Computed values

When AlB2-type ScB2 (11-20) (P6/mmm, #191) (slab thickness = 6.3 Å) is calculated with DFT-PBEsol, the work function Φ is 3.87 eV. In experiments on it, the work function is 5 eV (single crystal, (11-20) face, synchrotron X-ray photoemission).
We ran PBEsol+D3(BJ) on hcp Cd (P63/mmc) (remark: doubtful) and found that its N(E) within ~0.2 eV of EF is 0.259 states/eV per atom.
When neutral H in an interstitial position in B20 CrSi (Si-rich limit, 32-atom supercell) is calculated with DFT-r2SCAN (remark: doubtful: it includes the strain energy of another functional's geometry), the E_form is -0.92 eV.
We ran rigid-ion Morse (force field) on TiSi2O6 (C2, #5) and found that its atomic volume is 14.4 Å³/atom.